SCAN predicts that HgPbSeTe (space group P4/mmm, No. 123) (6 GPa) has a density of states within about 0.2 eV of the Fermi level of 0.235 states/eV per atom and a mean Fermi velocity of 8.136 10⁵ m/s. PBEsol predicts that fcc indium (remark: doubtful: the k-mesh, or the interpolation on it, may be too coarse) has a density of states within about 0.2 eV of the Fermi level of 0.440 states/eV per atom and a mean Fermi velocity of 14.40 10⁵ m/s. MS2 predicts that NiRu (space group P4/mmm, No. 123) (with the lattice vectors of RuIr) has a density of states within about 0.2 eV of the Fermi level of 1.457 states/eV per atom, a mean Fermi velocity of 3.114 10⁵ m/s, a spin polarisation near the Fermi level of 10.41 % and a largest spin moment on one atom of 0.677 μB. PBE predicts that CrGe₂Si₂W (space group Amm2, No. 38) (+1% (100) biaxial strain) (remark: doubtful) has a density of states within about 0.2 eV of the Fermi level of 0.191 states/eV per atom. r2SCAN predicts that Ag₂PbS₄Sn (space group C2/m, No. 12) has a density of states within about 0.2 eV of the Fermi level of 0.211 states/eV per atom. PBE gives Ag3Hg3Sn2 (space group Pmm2) a density of states within about 0.2 eV of the Fermi level of 0.407 states/eV per atom. PBEsol predicts that Cu2NbN2Br (space group P-6m2) has a density of states within about 0.2 eV of the Fermi level of 0.745 states/eV per atom. AM05 gives Sb3Se2 (space group P-421m) (on the lattice of Au3Se2) a density of states within about 0.2 eV of the Fermi level of 0.335 states/eV per atom. rSCAN predicts that GaLi₂Pt (space group F4̄3m, No. 216) has a density of states within about 0.2 eV of the Fermi level of 0.323 states/eV per atom and a mean Fermi velocity of 9.091 10⁵ m/s. PBE gives Fe2RhCo (space group Cmmm) a density of states within about 0.2 eV of the Fermi level of 0.869 states/eV per atom, a spin polarisation near the Fermi level of -70.30 % and a largest spin moment on one atom of 2.942 μB. r2SCAN gives BiCd₂ (space group Fmmm, No. 69) a density of states within about 0.2 eV of the Fermi level of 0.426 states/eV per atom and a mean Fermi velocity of 10.07 10⁵ m/s. r2SCAN gives AgW (space group Cmmm, No. 65) a density of states within about 0.2 eV of the Fermi level of 0.653 states/eV per atom and a mean Fermi velocity of 5.968 10⁵ m/s. PBE predicts that Si7C3 (space group R3m) (+0.75% biaxial strain in the (0001) plane) has a density of states within about 0.2 eV of the Fermi level of 0.197 states/eV per atom and a mean in-plane stress, positive in tension of 1.428 GPa. PBEsol gives Cu₃Mn₂ (space group C2/m, No. 12) a density of states within about 0.2 eV of the Fermi level of 0.744 states/eV per atom, a spin polarisation near the Fermi level of -27.11 % and a largest spin moment on one atom of 3.030 μB. r2SCAN gives L12 FePd₃ (+1.6% (110) biaxial strain) a density of states within about 0.2 eV of the Fermi level of 0.610 states/eV per atom, a mean Fermi velocity of 3.890 10⁵ m/s, a spin polarisation near the Fermi level of -47.96 % and a largest spin moment on one atom of 3.496 μB. Experimentally, unstrained FePd3 (Cu3Au type, Pm-3m) has an ordered moment of 2.7 μB (for Fe). PBEsol gives FeNi₃Pt₂ (space group P4/mmm, No. 123) (+2% (001) biaxial strain) a density of states within about 0.2 eV of the Fermi level of 1.362 states/eV per atom, a spin polarisation near the Fermi level of -56.76 %, a largest spin moment on one atom of 2.780 μB, an energy relative to the unstrained cell of 6.869 meV/atom and a mean in-plane stress, positive in tension of 3.803 GPa. r2SCAN predicts that ZrMoPBr (space group Pmm2) has a density of states within about 0.2 eV of the Fermi level of 0.447 states/eV per atom and a mean Fermi velocity of 2.425 10⁵ m/s. optB88-vdW predicts that AgB₂C₂Li (space group P3̄m1, No. 164) has a density of states within about 0.2 eV of the Fermi level of 0.090 states/eV per atom. LDA+U gives In₂NiO₆Sn (space group P6̄m2, No. 187) (+1.2% (0001) biaxial strain) (remark: doubtful: the k-mesh, or the interpolation on it, may be too coarse) a density of states within about 0.2 eV of the Fermi level of 0.117 states/eV per atom. PBEsol predicts that AlPtTa₆ (space group Pm3̄, No. 200) (remark: doubtful) has a density of states within about 0.2 eV of the Fermi level of 1.222 states/eV per atom. LDA predicts that TiTaAl6 (space group Cmmm) (-1.5% biaxial strain in the (001) plane) has a density of states within about 0.2 eV of the Fermi level of 0.292 states/eV per atom, an energy relative to the unstrained cell of 7.892 meV/atom and a mean in-plane stress, positive in tension of -5.518 GPa. LDA predicts that CoVO4 (space group Cmmm) (+2% biaxial strain in the (100) plane) has a density of states within about 0.2 eV of the Fermi level of 0.584 states/eV per atom. PBE gives rock-salt CrN (space group Fm-3m) (remark: not the ground state) a density of states within about 0.2 eV of the Fermi level of 1.129 states/eV per atom, a mean Fermi velocity of 2.158 10⁵ m/s, a spin polarisation near the Fermi level of 72.38 % and a largest spin moment on one atom of 2.470 μB. When it is measured, the ordered moment is 2.4 μB (for Cr, in the orthorhombic phase below the Néel point, by neutron diffraction). PBE gives GeNi₂Pd₂Si₃ (space group Pm, No. 6) (-0.5% (001) biaxial strain) a density of states within about 0.2 eV of the Fermi level of 0.346 states/eV per atom, an energy relative to the unstrained cell of 0.525 meV/atom and a mean in-plane stress, positive in tension of -1.067 GPa.